Computed values

When Na2Ca3V2F12 [Cm] is calculated with r²SCAN+U, the largest atomic moment is 2.20 μB and the lead of parallel spins over the best other order is -70 meV per magnetic atom.
When lithium nickel dioxide [Pmmn] is calculated with r²SCAN+U, the largest atomic moment is 0.91 μB, the magnetisation is 0.00 T and the lead of parallel spins over the best other order is -82 meV per magnetic atom.
When chromic arsenate [I4_1md] is calculated with r²SCAN+rVV10, the largest atomic moment is 2.30 μB, the magnetisation is 0.00 T and the lead of parallel spins over the best other order is -21 meV per magnetic atom.
We ran r²SCAN+U on CoMn2TeO6 [R3] and found that its largest atomic moment is 4.18 μB, its magnetisation is 0.31 T and its lead of parallel spins over the best other order is -27 meV per magnetic atom.
When LuVO3 perovskite is calculated with r²SCAN+rVV10, the largest atomic moment is 1.50 μB, the magnetisation is 0.43 T and the lead of parallel spins over the best other order is 3.6 meV per magnetic atom. Experiment gives it an ordered moment of 1.2 μB (single crystal, for V, single-crystal neutron diffraction and spherical neutron polarimetry).
We ran r2SCAN on RhCu2 [I4/mmm] (remark: the magnetic order is undecided) and found that its largest atomic moment is 0.58 μB, its magnetisation is 0.19 T, its size of the spin polarisation at Fermi level is 44 % and its lead of parallel spins over the best other order is 1 meV per magnetic atom.
When SrIr3Cu2 [P6/mmm] is calculated with r2SCAN, the largest atomic moment is 0.42 μB, the magnetisation is 0.00 T, the size of the spin polarisation at Fermi level is 0.0 % and the lead of parallel spins over the best other order is -9 meV per magnetic atom.
We ran r2SCAN on defect chalcopyrite manganese gallium sulfide and found that its largest atomic moment is 4.21 μB and its magnetisation is 0.00 T.
We ran r2SCAN on Mn2Os [Cmcm] and found that its largest atomic moment is 3.46 μB, its magnetisation is 0.00 T, its size of the spin polarisation at Fermi level is 0.0 % and its lead of parallel spins over the best other order is -264 meV per magnetic atom.
When MnIr2B3 [P-62m] is calculated with r2SCAN, the largest atomic moment is 0.96 μB, the magnetisation is 0.18 T, the size of the spin polarisation at Fermi level is 4 % and the lead of parallel spins over the best other order is 7 meV per magnetic atom.
When CsFeCrTe2 [I-4m2] is calculated with r²SCAN+rVV10 (remark: the magnetic order is undecided), the largest atomic moment is 3.73 μB, the magnetisation is 0.08 T, the size of the spin polarisation at Fermi level is 100 % and the lead of parallel spins over the best other order is -309.9 meV per magnetic atom.
When MgOs2O6 [P312] is calculated with r2SCAN, the largest atomic moment is 0.97 μB, the magnetisation is 0.00 T, the size of the spin polarisation at Fermi level is 63 % and the lead of parallel spins over the best other order is -134 meV per magnetic atom.